First-principles data

| Crystal | Space group | Theory | Result | experiment |
|---|---|---|---|---|
| NaTlSi2O8H4 | P1, no. 1 | r²SCAN+rVV10 | crystal density 4.65 g cm⁻³; energy relative to competing phases 68 meV atom⁻¹; atomisation energy per atom 4.65 eV atom⁻¹ | - |
| OsMoNb2 | Fm-3m, no. 225 | DFT (r2SCAN) | V/N 16.3 Å3/atom | - |
| PuRb2O4 | I4/mmm, no. 139 | DFT (r2SCAN) | V/N 18.5 Å3/atom | - |
| Ag2YLuSe4 | R-3m, no. 166 | r²SCAN+rVV10 | E_form -1.36 eV atom⁻¹ | - |
| TaBaS3 | P63/mmc, no. 194 | DFT (r2SCAN) | crystal density 5.82 g cm⁻³; energy relative to competing phases -20 meV atom⁻¹; atomisation energy per atom 5.50 eV atom⁻¹; total DOS at the Fermi energy 0.23 per eV per atom | density 5.8 g/cm³ (hexagonal, BaVS3 type) |
| Ca2Hg2FeO5 | C2/m | r²SCAN+U | computed minimum vertical gap between the valence and conduction bands 2.03 eV | - |
| Pd6YLa | P4/mmm, no. 123 | DFT (r2SCAN) | net spin moment 0.00 μ_B/atom | - |
| RbCrF3 | P3121 | r²SCAN+U | site magnetic moment (max.) 3.11 μB; μ0M 0.61 T | - |
| monoclinic nitrogen(IV) oxide | - | r²SCAN+D4 | E_form -0.21 eV atom⁻¹ | - |
| IrScCa2O6 | C2/m, no. 12 | DFT (r2SCAN) | crystal density 5.73 g cm⁻³; energy relative to competing phases 21 meV atom⁻¹; atomisation energy per atom 5.85 eV atom⁻¹; total DOS at the Fermi energy 0.28 per eV per atom | - |
| gallium orthotantalate | Pbcn, no. 60 | HSEsol | E_form -2.60 eV atom⁻¹ | - |
| Ca2CN2Te | C2/m, no. 12 | DFT (r2SCAN) | electronic contribution to the dielectric constant from r2SCAN 4.42 | - |
| MoP2O8 | P1, no. 1 | the learned potential PET-MAD, at its own relaxed structure and not DFT's | volume after relaxation with a machine learning potential 14.09 Å3/atom; formation energy ΔEf with structures relaxed and evaluated by a machine-learned interatomic potential -2.137 eV atom⁻¹; MLIP energy above competing phases (MLIP-relaxed structures) 35 meV atom⁻¹ | - |
| FeCaOSe | Cmc21, no. 36 | DFT (r2SCAN) | site magnetic moment (max.) 3.03 μB; μ0M 0.00 T; energetic preference for ferromagnetism over the lowest-lying alternative ordering -122 meV per magnetic atom | ordered moment 3.52 μB (for Fe, 5 K, powder neutron diffraction) |
| InPt2Th2 | Immm, no. 71 | DFT (r2SCAN) | V/N 23.8 Å3/atom | - |
| ZnRh2Ti | Fm-3m, no. 225 | DFT (r2SCAN) | crystal density 9.59 g cm⁻³; atomisation energy per atom 5.12 eV atom⁻¹; total DOS at the Fermi energy 0.112 per eV per atom | - |